Computed values

## WMo5C6 (P-6m2)
PBEsol results
volume per atom: 10 Å³ per atom

## MgCaPCl (R$\bar{3}$m, rhombohedral)
rVV10 results
volume per atom: 24 Å³ per atom

## AgNaF$_{2}$ (P6$_{3}$/mmc, hexagonal)
HSE06 results
formation energy from the elements: -2.0 eV/atom

## Ag$_{4}$FrBr$_{5}$ (Immm, orthorhombic), in the FrK$_{4}$Br$_{5}$ lattice
PET-MAD-S 1.6 (machine-learned potential) results
remark: without LO-TO splitting
highest optical phonon frequency at Γ: 180 cm^-1

## Sn$_{2}$O$_{3}$ (P2$_{1}$/c, monoclinic)
r2SCAN results
frequency of the lowest Γ-point optical mode (negative values denote imaginary frequencies): 67.38 cm^-1
average high-frequency dielectric constant: 5.761
n$_{∞}$ (orientational average): 2.400

## GaCaSr (P4/nmm, tetragonal)
PBEsol results
volume per atom: 33 Å³ per atom

## VNbS$_{3}$Te (P3m1, trigonal)
MS-B86bl results
remark: doubtful: it includes the strain energy of another functional's geometry
formation energy from the elements: -0.8 eV/atom

## KLiCu2Br4 (I222), +0.5% uniaxial strain along [010]
HISS results
calculated minimum direct band gap: 5.079 eV

## β1-Cu3Al (Fm-3m), +2% uniaxial strain along [001]
r2SCAN results
frequency of the lowest Γ-point optical mode (negative values denote imaginary frequencies): 161.0 cm^-1

## CdS (R3m), +0.75% biaxial strain in the (0001) plane
r2SCAN results
calculated band-gap energy: 1.6 eV
expt.: unstrained CdS (phase not stated): band gap 2.42 eV (direct, bulk)

## Bi$_{2}$PtLa (P4/nmm, tetragonal)
r2SCAN results
remark: without LO-TO splitting
highest optical phonon frequency at Γ: 123 cm^-1

## YBa$_{2}$S$_{3}$ (P$\bar{3}$m1, trigonal)
PET-OMat-S (machine-learned potential) results
frequency of the lowest Γ-point optical mode (negative values denote imaginary frequencies): 68.02 cm^-1

## BaSrSn2Se4 (P2/m, monoclinic)
HSE06 results
remark: doubtful: it includes the strain energy of another functional's geometry
formation energy from the elements: -1.3 eV/atom

## SnGeS$_{4}$ (Pc, monoclinic)
PET-MAD-S 1.6 (machine-learned potential) results
volume per atom: 26 Å³ per atom

## Nb$_{2}$TaSi$_{2}$ (P4/mbm, tetragonal)
PBEsol results
electron-phonon resistivity at 300 K: 46 uOhm cm

## Cu$_{2}$MgSiS$_{4}$ (Pmn2$_{1}$, orthorhombic), -2.4% (010) biaxial strain
SevenNet-l3i5 (machine-learned potential) results
energy relative to the unstrained structure: 7.682 meV per atom
mean in-plane stress (negative in compression): -2.684 GPa

## Li2YO6I (R-3), at 8 GPa
vdW-DF-C09 results
calculated minimum direct band gap: 2.425 eV

## Ba2ScO3F (P4/nmm), -1.6% uniaxial strain along [001]
HSE06 results
unit cell dimension a: 4.151 Å
lattice parameter c: 13.48 Å
crystal density: 5.528 g cm⁻³
mean nearest-neighbour (NN) spacing: 2.270 Å
smallest first-neighbour distance of oxygen: 1.982 Å
d$_{max}$ from O to its first coordination shell: 2.095 Å

## ZnCd$_{5}$SSe$_{5}$ (R3, rhombohedral), -1% (0001) biaxial strain
PET-OMAD-S (machine-learned potential) results
frequency of the lowest Γ-point optical mode (negative values denote imaginary frequencies): 34.90 cm^-1

## ZnCN$_{2}$ (R$\bar{3}$m, rhombohedral)
HSE06 results
calculated band-gap energy: 3.4 eV
expt.: ZnCN2 (I-42d): band gap 4.32 eV (indirect gap)

## CaPtPb2O6 (Cmmm), +3% uniaxial strain along [100]
PBEsol results
frequency of the lowest Γ-point optical mode (negative values denote imaginary frequencies): 56.54 cm^-1

## AuZr$_{2}$Sc$_{2}$ (I4/mmm, tetragonal)
PBEsol results
phonon-limited basal-plane resistivity at 300 K: 55.08 uOhm cm
300 K lattice-scattering resistivity along c: 64.00 uOhm cm
electron-phonon mass enhancement parameter λ: 0.855
mean free path l$_{e}$ of conduction electrons at 300 K: 2.303 nm

## Rh$_{4}$TiMg$_{3}$ (P4/mmm, tetragonal)
HSE06 results
frequency of the lowest Γ-point optical mode (negative values denote imaginary frequencies): 135.0 cm^-1

## Ba2NiCu (R3m)
PBEsol results
volume per atom: 32 Å³ per atom